Formula	Space group	System	Theory	Remark	Highest Γ-point phonon frequency [1/cm]	measured
HfTaW	Imma	-	SevenNet-0 (machine-learned potential)	without LO-TO splitting	170	-
ScAlN2	R-3m	ε_biax = +2% in the (11-20) plane	vdW-DF-cx	without LO-TO splitting	655	-
VSe2 (vanadium(IV) selenide)	-	atomically thin sheet	DFT (PBE)	without LO-TO splitting	339	-
NbP (niobium monophosphide)	I41md	-	DFT (PBEsol)	without LO-TO splitting	391	highest zone-centre phonon = 391 cm⁻¹ (single crystal, Raman at room temperature)